Q: What does r2SCAN0 give for EuK2GeSe5 (space group P2_1/c)?
A: The net magnetization is 0.78 μB/atom.

Task: estimate the mBJ result for Tl6SI4 (space group P4/mnc) (r2SCAN+rVV10 optimized structure).
Answer: calculated direct band gap 2.13 eV
When it is measured, the band gap is 2.1 eV.

Q: What does AM05 give for SrO2 (space group I4/mmm)?
A: The atomic volume is 13.9 Å³/atom.
Experiment gives it a volume of 13.76 Å³/atom (diffraction).

Q: What does r2SCAN0 give for Cd2EuP2 (space group P-3m1)?
A: The spin moment of europium is 6.93 μB.

Q: What does vdW-DF2 give for B2 AlPd (space group Pm-3m)?
A: The cell length a is 3.140 angstrom.
Measurements on AlPd (Pm-3m) find a = 3.036 Å (CsCl type, high-temperature phase).

Q: What does r2SCAN+D4 give for delafossite GaCuO2?
A: The atomic volume is 10.8 Å³/atom.
Measurements on it find a volume of 11.32 Å³/atom (diffraction).

Q: What does B3LYP give for tetragonal zircon VBiO4?
A: The atomic volume is 14.7 Å³/atom.
Measurements on it find a volume of 14.63 Å³/atom (diffraction).

Task: estimate the r2SCAN+D4 result for pyrite FeS2 (space group Pa-3).
Answer: ε_s 18.6
Experimentally, it has a static permittivity of 24.11.

Task: estimate the rVV10 result for CrNaSi2O6 pyroxene.
Answer: cell length a 9.691 angstrom, lattice constant b 8.769 angstrom, c lattice constant 5.319 angstrom and lattice parameter β 107.44 degrees
Experimentally, CrNaSi2O6 (C2/c) has a = 9.579, b = 8.722, c = 5.267 Å (single crystal, 297 K, single-crystal X-ray diffraction, on the paper's own axes).

Task: estimate the r2SCAN meta-GGA result for La2S3 (space group Pnma).
Answer: v_T 2.66 km/s

Q: What does r2SCAN0 give for Pb2RbCl5 (space group P2_1/c)?
A: The calculated direct band gap is 5.76 eV.
In the lab, Pb2RbCl5 (P21/c) shows a band gap of 4.83 eV (monoclinic).

Task: estimate the DFT-LDA result for spinel MoNa2O4.
Answer: cell length a 8.908 angstrom
As measured, MoNa2O4 (Fd-3m) has a = 9.109 Å (298 K, time-of-flight neutron powder diffraction).

Task: estimate the revPBE+D3 result for Sn2ZnSr2OS6 (space group P-42_1m).
Answer: heat of formation -1.26 eV atom⁻¹

Task: estimate the r2SCAN-L result for D024 TiPd3 (space group P63/mmc).
Answer: atomic volume 15.0 Å³/atom
In experiments on TiPd3 (Pm-3m), the volume is 13.94 Å³/atom (diffraction).

Q: What does rVV10 give for KCu4AsS4 (space group P21)?
A: The cell length a is 6.551 angstrom, the lattice constant b is 6.476 angstrom, the c lattice constant is 9.662 angstrom and the lattice parameter β is 102.30 degrees.

Task: estimate the r2SCAN+D4 result for TiAl3-type Pt3V.
Answer: cell length a 3.851 angstrom and c lattice constant 7.888 angstrom
As measured, it has a = 3.86 Å (TiAl3 type (DO22)).